DFT results

Calculations on AgInTe2 (P-42_1m, no. 113) with r²SCAN yield a V/N of 29 Å^3/atom. In experiments on AgInTe2 (I-42d), the volume is 33.02 Å³/atom (diffraction).